At the PBEsol level, PbZnSSe [#160] shows an enthalpy of formation of -0.47 eV per atom.

According to SevenNet-0 (machine-learned potential), InGaAlSb3 [#8] has a bulk modulus K of 41 GPa.

According to r2SCAN, W6C5 [#12] has a V/N of 11.0 Å3/atom.

According to MACE-MPA-0 (machine-learned potential), GeC3O8 [#5] has a softest optical mode frequency at q = 0 (negative if unstable) of 104.4 cm^-1.

According to LDA, h-boron nitride [#194] (+2% uniaxial strain along [0001]) has a V/N of 8.9 Å3/atom. Experimentally, unstrained BN (P63/mmc) has a volume of 9.04 Å³/atom (diffraction).

At the PET-OMat-S (machine-learned potential) level, AlWCo6 [#123] shows a softest optical mode frequency at q = 0 (negative if unstable) of 142.7 cm^-1.

At the PBE level, an atomically thin sheet of WS2 (tungsten disulphide) (+2% uniaxial strain in its plane, at right angles to a shortest lattice vector) shows a softest optical mode frequency at q = 0 (negative if unstable) of 283.6 cm^-1.

According to PBE, Ru3PtPdNi [#25] has a mass density of 13.21 g/cm^3, a mean distance to the closest neighbouring atom of 2.569 angstrom, a unit cell dimension a of 2.692 angstrom, a lattice parameter b of 3.858 angstrom, a unit cell dimension c of 8.029 angstrom and an average distance from the Ru site to its 12 nearest neighbors of 2.699 angstrom.

According to PET-OMat-S (machine-learned potential), TaW7 [P2/m] (remark: without LO-TO splitting) has a maximum zone-center phonon frequency (no LO-TO splitting) of 213 cm^-1.

According to HSE06@PBE, ordered Mg0.5Zn0.5O [#8] (+3% biaxial strain in the (001) plane) has a computed lowest direct band-gap energy E_dir of 3.520 eV. Measurements on Mg0.5Zn0.5O (alloy, P63mc) find a band gap of 4.5 eV (film).

At the PET-OMat-S (machine-learned potential) level, Sb5AlP6 [#6] (remark: without LO-TO splitting) shows a maximum zone-center phonon frequency (no LO-TO splitting) of 364 cm^-1.

According to optB86b-vdW+U, Fe2OSe [Cmmm] (+2% biaxial strain in the (001) plane) has a largest atomic spin magnetic moment of 3.507 μ_B.

According to WC, NbZr2O6 [#164] (+1.2% biaxial strain in the (0001) plane) (remark: doubtful: the average over energy may be far from the value at the Fermi level itself, and can even change the other way) has a DOS within ~0.2 eV of EF of 0.681 states/eV per atom.

At the PBE0@PBE level, cubic BZO [#221] (+2.4% biaxial strain in the (110) plane, other dimensions held) shows a computed lowest direct band-gap energy E_dir of 5.732 eV. Measurements on unstrained BaZrO3 (cubic perovskite, Pm-3m) find a smallest direct gap of 5.3 eV (Γ-Γ).

According to PBEsol, ZrTaPd2Si4 [Pm] has a V/N of 15.6 Å3/atom.

At the PBEsol level, TiNb4CN4 [C2/m] (+2% uniaxial strain along [100]) shows a DOS within ~0.2 eV of EF of 0.422 states/eV per atom, a strain-induced change in total energy of 4.284 meV/atom and a uniaxial stress σ (positive in tension) of 6.601 GPa.

According to PET-OMat-S (machine-learned potential), ordered CeTe0.5S0.5 [#123] (-0.5% biaxial strain in the (100) plane) has a strain-induced change in total energy of 0.394 meV/atom and an average in-plane normal stress (+ tensile, − compressive) of -0.459 GPa.

At the AM05 level, ordered HgS0.5Te0.5 [#156] (-1% biaxial strain in the (0001) plane) shows a V/N of 30.6 Å3/atom.

According to PET-OMat-S (machine-learned potential), YRu2Si2 [#139] (remark: without LO-TO splitting) has a maximum zone-center phonon frequency (no LO-TO splitting) of 391 cm^-1.

According to r2SCAN, In2AlN3 [#12] has a hole effective mass (harmonic mean over directions) of 0.468 m_e.

According to PBE, rutile-type tantalum dioxide has an enthalpy of formation of -2.56 eV per atom.

According to LDA, Sn3STe2 [P3m1] (P3m1 order with 17% unlike pairs) has a DOS within ~0.4 eV of EF of 0.109 states/eV per atom and an E_rel (reference: P-3m1 ordering, 33% unlike pairs) of 0.827 meV/atom.

According to PBE, an atomically thin sheet of ordered W0.5Mo0.5O3 (+1.2% biaxial strain in its plane) has a mean distance to the closest neighbouring atom of 1.811 angstrom, a height difference Δz between the highest and lowest atoms of 6.383 angstrom and a distance from W to its farthest first-shell neighbor of 1.958 angstrom.

According to PBE, SnGe2Si2 [R3m] (-3.6% biaxial strain in the (0001) plane, other dimensions held) has a DOS within ~0.2 eV of EF of 0.219 states/eV per atom, a strain-induced change in total energy of 29.91 meV/atom and an average in-plane normal stress (+ tensile, − compressive) of -5.422 GPa.